{"formula": "černýite (copper cadmium tin sulfide)", "xc": "HSE06 hybrid DFT", "calculated band-gap energy [eV]": 1.1, "experimental value": "band gap = 1.45 eV"}
{"formula": "K2HfCl6 (potassium hexachlorohafnate)", "sg": "P2_1/c", "xc": "G0W0@r2SCAN, before the exciton", "calculated G0W0 band gap without excitonic effects [eV]": 7.50}
{"formula": "Sc2MnFe3", "sg": "P6_3/mmc", "xc": "r2SCAN meta-GGA", "mean atomic volume [A^3/atom]": 15}
{"formula": "KCoO2", "sg": "P4_12_12", "xc": "a study of an altermagnet's splitting in HSE06 (with r2SCAN+U's k-mesh correction)", "average altermagnetic spin splitting (HSE06) [eV]": 0.025}
{"formula": "FeCl2", "sg": "C2/m", "xc": "r2SCAN+U+rVV10", "mean atomic volume [A^3/atom]": 22, "experimental value": "FeCl2 (R-3m): volume = 21.91 Å³/atom (diffraction)"}
{"formula": "Ti3W2C5", "sg": "R-3m", "case": "no spin", "xc": "r2SCAN meta-GGA", "rigidity modulus [GPa]": 227, "modulus of elasticity [GPa]": 551}
{"formula": "Cm6WO12", "sg": "R-3", "xc": "r2SCAN meta-GGA", "maximum atomic magnetic moment μ_max [μ_B]": 6.29, "magnetization [T]": 0.00, "energy of the lowest non-ferromagnetic order relative to the ferromagnetic state [meV per magnetic atom]": -28}
{"formula": "CoHfGeTe2", "sg": "P4/nmm", "xc": "r2SCAN meta-GGA", "remark": "the magnetic order is undecided", "net magnetization [μB per atom]": 0.4}
{"formula": "LuAcCl6", "sg": "P312", "xc": "r2SCAN+rVV10", "net magnetization [μB per atom]": 0.0}
{"formula": "NaCu4Sb2", "sg": "R-3m", "xc": "r2SCAN meta-GGA", "mean atomic volume [A^3/atom]": 19}
{"formula": "BaYCuFeO5", "sg": "P4mm", "xc": "r2SCAN meta-GGA", "net magnetization [μB per atom]": 0.0}
{"formula": "BaPt", "sg": "Cmcm", "xc": "DFT (PBE)", "crystallographic density D_x [g/cc]": 9.17, "decomposition energy ΔE_d (compound minus competing phases) [meV/atom]": 53, "atomization energy per atom [eV/atom]": 4.46, "electronic DOS g(E_F) [per eV per atom]": 0.13}
{"formula": "Cs2Cu2TiS4", "sg": "P42/mcm", "xc": "HSEsol", "mean atomic volume [A^3/atom]": 24}
{"formula": "BaCr2P2", "sg": "I4/mmm", "xc": "DFT (PBE)", "net magnetization [μB per atom]": 0.0}
{"formula": "LiMnMo2O8", "sg": "P-1", "xc": "r2SCAN+U", "crystallographic density D_x [g/cc]": 4.03, "decomposition energy ΔE_d (compound minus competing phases) [meV/atom]": 19}
{"formula": "spinel MgIn2O4", "sg": "Fd-3m", "xc": "HSE06 hybrid DFT", "calculated band-gap energy [eV]": 3.5}
{"formula": "KLa(CO3)2", "sg": "R-3", "xc": "r2SCAN+rVV10", "formation enthalpy [eV/atom]": -2.3}
{"formula": "SbH3 (stibine)", "sg": "P2_13", "xc": "r2SCAN+D4", "lattice energy U_L [kJ mol⁻¹]": 25.6}
{"formula": "U2Ni3Be", "sg": "P6_3/mmc", "xc": "r2SCAN meta-GGA", "maximum atomic magnetic moment μ_max [μ_B]": 1.40, "magnetization [T]": 0.00, "absolute DOS spin polarization at E_F [%]": 0.0, "energy of the lowest non-ferromagnetic order relative to the ferromagnetic state [meV per magnetic atom]": -12}
{"formula": "CsGa4As3Se2", "sg": "P-4m2", "xc": "DD-r2SCANH with spin-orbit coupling", "difference between the lowest direct and fundamental band gaps (E_dir − E_g) in DD-r2SCANH [eV]": 0.00}
{"formula": "BaCdTe2", "sg": "Pnma", "case": "no spin", "xc": "r2SCAN+rVV10", "mean atomic volume [A^3/atom]": 36}
{"formula": "Ba2HgAs2", "sg": "Ibam", "xc": "r2SCAN+rVV10", "mean atomic volume [A^3/atom]": 33}
{"formula": "SrAg2Ta2O7", "sg": "I4/mmm", "xc": "HSE06 hybrid DFT", "calculated band-gap energy [eV]": 2.7}
{"formula": "Nd2CuZn", "sg": "Fm-3m", "xc": "r2SCAN meta-GGA", "crystallographic density D_x [g/cc]": 7.26, "decomposition energy ΔE_d (compound minus competing phases) [meV/atom]": 41, "electronic DOS g(E_F) [per eV per atom]": 1.04}